DFT results

RuNbSb (F-43m), on the lattice of NbCoSb | r²SCAN | calculated band gap: 0.45 eV
TiHfSr$_2$O$_6$ (P4/mmm) | LDA | effective mass of electrons: 0.60 m_0
WSi$_3$C$_4$ (P3m1) | r2SCAN+rVV10 (remark: doubtful: it includes the strain energy of another functional's geometry) | ΔH$_f$: -0.03 eV/atom
ordered InP$_{0.5}$As$_{0.5}$ (P-4m2), at 1 GPa | GFN1-xTB (tight binding) | lowest zone-centre optic mode frequency (negative when imaginary): 25.49 cm⁻¹
rock-salt CaS (Fm-3m), at 1.5 GPa | r²SCAN | T$_m$: 2987 K; vs measured: CaS (cubic, Fm-3m) at ambient pressure: melting point 2525 °C
ordered Sn$_{0.125}$Ge$_{0.125}$Si$_{0.75}$ (P3m1) | r²SCAN (remark: doubtful: it includes the strain energy of another functional's geometry) | ΔH$_f$: 0.10 eV/atom
Sb8Se3S (P3m1) | MACE-MPA-0 (machine-learned potential) (remark: doubtful: it includes the strain energy of another functional's geometry) | ΔH$_f$: -0.10 eV/atom
β-Si$_3$N$_4$, -0.75% uniaxial strain along [0001] | GGA-PBEsol | mean atomic volume: 10.4 Å3/atom; vs measured: unstrained Si3N4 (P63/m): volume 10.39 Å³/atom (200 K, diffraction)